At the PBEsol level, Hg3PbSeTe3 [P4/mmm] (lattice parameters set to CdHg3SeTe3 values) shows a computed band gap of 0.00 eV. According to PBEsol, ordered K1.5Na1.5Cu3As2 [Cm] has a volume of 21.6 Å³ per atom. According to HSE06@PBE, a free-standing 2D crystal of ordered InSe0.5S0.5 (remark: doubtful) has an electron affinity of 4.52 eV. According to PET-OMat-S (machine-learned potential), elpasolite (dipotassium sodium hexafluoroaluminate) ((110) plane strained biaxially by +3%) has a volume of 14.6 Å³ per atom. When unstrained K2NaAlF6 (Fm-3m) is measured, the volume is 13.36 Å³/atom (diffraction). According to PBEsol, SnCd7 [P4/mmm] has a density of states within about 0.2 eV of the Fermi level of 0.365 states/eV per atom. According to PBEsol, ordered Hg0.25Cd0.75S [Pm] (P = 4.5 GPa) has a lowest optical phonon at the zone centre (negative if imaginary) of 16.95 cm⁻¹. At the rev-vdW-DF2 level, ordered In0.5Al0.5Se0.5Te0.5 [P3m1] ((0001) plane strained biaxially by -0.8%) shows a mean electron effective mass of 0.12 electron masses. According to GW (G₀W₀@PBEsol), rutile germanium dioxide (uniaxial strain ∥ [100]: +1.6%, transverse dimensions constant) has a computed band gap of 3.45 eV. In experiments on unstrained GeO2 (rutile, P42/mnm), the band gap is 4.68 eV (10 K, optical absorption).